Simulation summary

HSE06@PBE predicts that SrMgS2 (space group R-3m) (+2% uniaxial strain along [11-20], other dimensions held) has a theoretical band gap of 3.7 eV. PET-OMat-S (machine-learned potential) predicts that β-SiC has a shear modulus (Hill average) of 185.5 GPa, a Young's modulus (Hill average) of 430.2 GPa, an energy relative to the P63mc structure of -5.62 meV/atom, a Poisson's ratio (Hill average) of 0.160, a Vickers hardness (empirical estimate) of 28.01 GPa and a longitudinal speed of sound in a polycrystal of 12.01 km/s. Experimentally, it has a shear modulus of 192 GPa (zinc blende (3C, beta), quoted earlier experiment), a Young's modulus of 410 GPa (β, whisker), a Poisson's ratio of 0.17 (3C, 298 K, isotropic aggregate average from single-crystal elastic constants), a microindentation hardness of 25.5 GPa (β) and a longitudinal speed of sound of 11.2 km/s (cubic). DFT-LDA gives Mo2VReS8 (space group Pmm2) (+2.4% biaxial strain in the (010) plane) a density of states within about 0.4 eV of the Fermi level of 0.367 states/eV per atom. AM05 predicts that Au6Cs4S5 (space group P31m, no. 157) (+4.5% biaxial strain in the (0001) plane) has a theoretical smallest direct gap of 2.318 eV. DFT (PBE) gives an isolated sheet of ordered ZrS0.5Se1.5 (remark: doubtful) a hole mass (harmonic mean over directions) of 1.452 m_e. SevenNet-0 (machine-learned potential) predicts that VKOS (space group Pmm2, no. 25) (remark: doubtful: it relaxed to a cell whose proportions differ from the given one's by over 8%) has a volume of 22 Å³/atom. PET-OMat-S (machine-learned potential) predicts that ordered Hf0.75Zr0.25C (space group R-3m, no. 166) (-1.5% uniaxial strain along [0001]) has an energy relative to the unstrained cell of 3.260 meV/atom and a uniaxial stress, positive in tension of -5.545 GPa. HSE03 predicts that ordered In0.5Al0.5P (space group R3m, no. 160) (+1% biaxial strain in the (0001) plane) has a theoretical band gap of 1.8 eV. When In0.5Al0.5P (alloy, F-43m) is measured, the smallest direct gap is 2.61 eV (film, 6e+17 carriers per cm³, p-type cladding layer in laser structure, photoreflectance). DFT (PBE) predicts that PrCu3C2 (space group P6/mmm) has a spin polarisation near the Fermi level of 71.13 % and a largest spin moment on one atom of 2.046 μB. r2SCAN meta-GGA gives TaRuCN (space group P3m1) a density of 12.07 g/cm³, a mean distance to the nearest neighbour of 2.119 Å, a lattice constant a of 2.944 Å, a lattice constant c of 16.93 Å and a mean distance from the Ru site to its 6 nearest neighbours of 2.188 Å. SevenNet-0 (machine-learned potential) gives Zr2FeKO6 (space group Amm2, no. 38) (remark: not the ground state) a lowest optical phonon at the zone centre (negative if imaginary) of -77.34 cm⁻¹. DFT (PBEsol) gives a sheet of Sn2Cd2P2IBr (remark: doubtful) an ionization energy of 5.3 eV. MACE-MPA-0 (machine-learned potential) gives ordered MgGe0.5Sn0.5O3 (space group Cc, no. 9) (+0.5% biaxial strain in the (100) plane) a volume of 13 Å³/atom. rSCAN predicts that TaN (space group P63mc) (remark: doubtful) has a mean Fermi velocity of 2.679 10⁵ m/s. DFT (PBEsol) predicts that rhombohedral GeTe has a theoretical smallest direct gap of 0.429 eV. DFT (PBE) predicts that SnRb2F6 (space group P-3m1, no. 164) has a volume of 18 Å³/atom. PET-OMat-S (machine-learned potential) gives NbZrO4 (space group R-3m, no. 166) (-2.25% uniaxial strain along [11-20]) an energy relative to the unstrained cell of 4.646 meV/atom and a uniaxial stress, positive in tension of -6.082 GPa. DFT (PBE) predicts that purple plague (AuAl2) (space group Fm-3m) (+0.8% uniaxial strain along [001]) has a lowest optical phonon at the zone centre (negative if imaginary) of 217.7 cm⁻¹. DFT (PBE) predicts that Cr2As (space group P4/nmm, no. 129) (-2% biaxial strain in the (001) plane) has a net magnetic moment of 0.0 μB/atom. DFT (PBEsol) gives NiPtV (space group Imm2, no. 44) (+2% uniaxial strain along [100], other dimensions held) a mean distance to the nearest neighbour of 2.585 Å, a shortest distance from V to its first shell of neighbours of 2.579 Å and a longest distance from V to its first shell of neighbours of 2.710 Å. DFT (PBE) predicts that SnSb (space group Pmna, no. 53) (remark: doubtful: the k-mesh, or the interpolation on it, may be too coarse) has a density of states within about 0.2 eV of the Fermi level of 0.504 states/eV per atom. DFT (PBE) predicts that ordered Zr0.5Hf0.5Si0.5Ge0.5 (space group Pmm2, no. 25) has a density of states within about 0.2 eV of the Fermi level of 0.417 states/eV per atom. DFT (PBE) predicts that In4P3Cl3 (space group Cm, no. 8) has a volume of 27 Å³/atom. PBE+D3 gives AlB3P4 (space group Imm2) a theoretical smallest direct gap of 0.895 eV.